DFT results

At the PBE level, Cr3Mo3C4 (space group Amm2, #38) shows a volume per atom of 10 Å3/atom.

At the PBE level, FeSrO2 (space group P4/mmm, #123) (nonmagnetic calculation) shows a volume per atom of 13 Å3/atom. Experimentally, FeSrO2 (P4/mmm) has a volume of 13.84 Å³/atom (diffraction).

At the PBEsol level, ZnSiN2 (space group R3m, #160) (+1.2% (0001) biaxial strain) shows a volume per atom of 11 Å3/atom.

According to PET-OMat-S (machine-learned potential), TaNbC2 (space group R-3m) has a volume per atom of 11 Å3/atom.

According to PBE, NbScPb2O6 (space group P4/mmm, #123) has a volume per atom of 14 Å3/atom.

According to r²SCAN, Al2CuAg (space group R3m, #160) has a volume per atom of 15 Å3/atom.

According to SevenNet-l3i5 (machine-learned potential), InYN2 (space group R-3m, #166) has a volume per atom of 14 Å3/atom.

At the LDA level, SnSi4C3Ge2 (space group R3m, #160) shows a volume per atom of 15 Å3/atom.

According to PBEsol, Hf3Ta3BC5 (space group Cm) (+0.8% biaxial strain in the (001) plane) has a volume per atom of 12 Å3/atom.

According to PBEsol, ordered NbAs0.5P0.5 (space group Pc, #7) (-3% (001) biaxial strain) has a volume per atom of 16 Å3/atom.

At the AM05 level, Mo3Ni (space group P2/m, #10) shows a volume per atom of 14 Å3/atom.

According to r²SCAN, NbTaTiC3 (space group I4mm, #107) (uniaxial strain ε = +1% along [110]) has a volume per atom of 11 Å3/atom.